Compound & Space group & System & Theory & Result & experiment \\
\hline
Co1 Ge1 Sr2 & R3m, rhombohedral & -2% uniaxial strain parallel to [0001] & SG4 & volume 29.5 Å^3/atom & - \\
Cu1 Pt5 & Amm2, orthorhombic & - & DFT-PBEsol & volume 14.6 Å^3/atom & - \\
CuAu-I-type PtMn & - & biaxially strained by +3% in the (100) plane & HSE03 & theoretical electronic band gap 0.00 eV & unstrained PtMn (P4/mmm): band gap 0 eV (metallic, no gap) \\
Ga2 Sn1 Te1 & I-42d, tetragonal & +1.5% uniaxial strain parallel to [100] & DFT-PBEsol & elastic strain energy 0.827 meV atom⁻¹; uniaxial stress σ (positive in tension) 0.648 GPa & - \\